DFT results

GW (G0W0@r2SCAN) run on monoclinic tin dibromide (SnBr₂) [C2/m] finished: theoretical energy band gap = 2.89 eV [experimental value: SnBr2 (Pnma): band gap 3.4 eV]
HSE06 run on monoclinic CdIn₂Se₂Te₂ [C2] finished: theoretical energy band gap = 1.56 eV
HSE06 run on O3-sodium cobalt oxide finished: theoretical energy band gap = 4.09 eV
HSE06+D3(BJ) run on rhombohedral AlGaI₆Sn [R3] finished: theoretical energy band gap = 2.77 eV
HISS run on rhombohedral S₇Sn₄Te [R3m] finished: theoretical energy band gap = 1.43 eV
r2SCAN50 run on NbCoSi [F-43m], +4.5% uniaxial strain along [111], other dimensions held finished: theoretical energy band gap = 3.46 eV
GLLB-SC run on monoclinic HfS₄Ti [P2/m] finished: theoretical energy band gap = 1.00 eV
PBEsol+D3 run on BeSe [P42/mnm] finished: theoretical energy band gap = 3.96 eV [experimental value: BeSe (F-43m): band gap 4.2 eV]
HSE06 run on orthorhombic BaO₇Te₂Zn [Ama2], at 2.5 GPa finished: theoretical energy band gap = 3.77 eV
DD-PBE0 run on tetragonal AsB₂P [P4̄m2] finished: theoretical energy band gap = 1.63 eV
HSE06 run on B2 RuV [Pm3̄m], +1.5% (110) biaxial strain finished: theoretical energy band gap = 0.00 eV [experimental value: unstrained RuV (CsCl type, Pm-3m): band gap 0 eV (a metal, no gap)]
HSE06 run on tetragonal zirconium(IV) silicate (ZrSiO₄) [I4̄m2] finished: theoretical energy band gap = 4.93 eV [experimental value: ZrSiO4 (I41/amd): band gap 7.1 eV (estimate from synchrotron-excited luminescence spectra)]
SCAN+rVV10 run on orthorhombic Cl₄GaO₄Tl₃ [Fmm2] finished: theoretical energy band gap = 1.20 eV
PBEsol run on hexagonal LiNSn [P6₃mc], fixed LiGeN cell finished: theoretical energy band gap = 0.43 eV
SCAN run on monoclinic SSe₄Sr₆Te [C2/m] finished: theoretical energy band gap = 2.50 eV
HSE12 run on tetragonal HfN₂OTi [I4mm] finished: theoretical energy band gap = 2.52 eV